Simulation summary

According to SCAN+rVV10, ordered In0.5Ga1.5NAs (P3m1) has a density of states within about 0.2 eV of the Fermi level of 0.067 states/eV per atom.

At the DFT-HSE06 level, Ca3CoO (Pm-3m) (spins 120° spiral) shows a largest spin moment on one atom of 2.055 μB.

At the DFT-HSE06 level, ordered Hf0.5Zr0.5Mo2O8 (C2/m) (+3% uniaxial strain along [100], other dimensions held) shows a computed band gap of 4.37 eV.

At the SCAN level, BaPdRhGe2 (F222) (at 1.5 GPa) shows a computed band gap of 0.00 eV.

At the DFT-PBEsol level, Ti2Cr2CN3 (Cmm2) (+1% uniaxial strain along [001]) shows a magnetic moment of 0.00 μB/atom.

According to SCAN, Na4TeO5 (I4) (+0.5% biaxial strain in the (110) plane) has an electron effective mass of 0.49 m_e.

According to DFT (LDA), VBr2I (Ama2) (spins up-down-up-down) has a largest spin moment on one atom of 1.531 μB and an energy relative to the parallel start of 70.01 meV per V atom.

At the SG4 level, Zr3TaGe2 (P-3m1) shows a computed band gap of 0.00 eV.

At the DFT-PBEsol level, TiVO4 (I-4m2) shows a volume of 11.0 Å³/atom.

At the DFT-r2SCAN level, Ba2SiS4 (Ama2) shows a density of 3.579 g/cm³, a mean distance to the nearest neighbour of 2.382 Å, a lattice constant a of 10.15 Å, a lattice constant b of 10.64 Å, a lattice constant c of 7.404 Å and a mean distance from the Ba site to its first shell of neighbours of 3.193 Å. In experiments on Ba2SiS4 (orthorhombic, Pnma), the density is 3.93 g/cm³ (X-ray density).

According to r2SCAN+SOC, Cs2ThBr6 (Fm-3m) has a computed smallest direct gap of 4.271 eV.

According to rVV10, C9H8ClNO3 (P-1) has a volume of 10.4 Å³/atom. Experimentally, C9H8ClNO3 (P-1) has a volume of 10.76 Å³/atom (120 K, diffraction).

At the DFT-PBEsol level, Ti2VPtN (P4/mmm) (-1% biaxial strain in the (110) plane) shows a density of states within about 0.2 eV of the Fermi level of 0.677 states/eV per atom, an energy relative to the unstrained cell of 3.776 meV/atom and a mean in-plane stress, positive in tension of -4.550 GPa.

According to DFT-PBEsol, Ba3Ag2Sb4 (C2/m) has a shear modulus (Hill average) of 20.22 GPa, a Young's modulus (Hill average) of 51.94 GPa, a Poisson's ratio (Hill average) of 0.285, a longitudinal speed of sound in a polycrystal of 3.221 km/s, a transverse speed of sound in a polycrystal of 1.767 km/s and an elastic Debye temperature of 185.2 K.

At the DFT-PBEsol level, ordered In0.125Al0.875As0.875P0.125 (Cm) (-1.5% biaxial strain in the (100) plane) shows a volume of 22.7 Å³/atom.

At the DFT-PBEsol level, PdZn4 (Immm) shows a bulk modulus of 118 GPa.

At the DFT-PBEsol level, Hf2TiW3C2 (P3m1) (+2.25% biaxial strain in the (0001) plane, other dimensions held) shows a density of states within about 0.2 eV of the Fermi level of 0.996 states/eV per atom, an energy relative to the unstrained cell of 20.12 meV/atom and a mean in-plane stress, positive in tension of 9.656 GPa.

According to MGGAC, ordered Ga0.2Al0.8N (I-4) (+3% uniaxial strain along [110]) has a computed smallest direct gap of 4.482 eV.

At the DFT-HSE06 level, ordered Ta0.5Nb0.5C (P-6m2) (at 10 GPa) shows a volume of 10.7 Å³/atom.

According to DFT-PBEsol, Cs2NbBr6 (C2/m) has a computed band gap of 0.00 eV.

According to DFT-PBEsol, Ti2NbCo3 (Amm2) (at 5 GPa) has a computed band gap of 0.00 eV.

At the DFT-r2SCAN level, La2Li3AlSn4 (P-4m2) (on the lattice of La2Ag3AlSn4) shows a density of states within about 0.2 eV of the Fermi level of 0.105 states/eV per atom.

At the HSE06+D3(BJ) level, C12H12S4 (P2_1/c) (at 2 GPa) shows a computed band gap of 2.14 eV.

At the r2SCAN+SOC level, MoOs3 (Pmmn) (+1.5% biaxial strain in the (100) plane) shows a volume of 14.7 Å³/atom.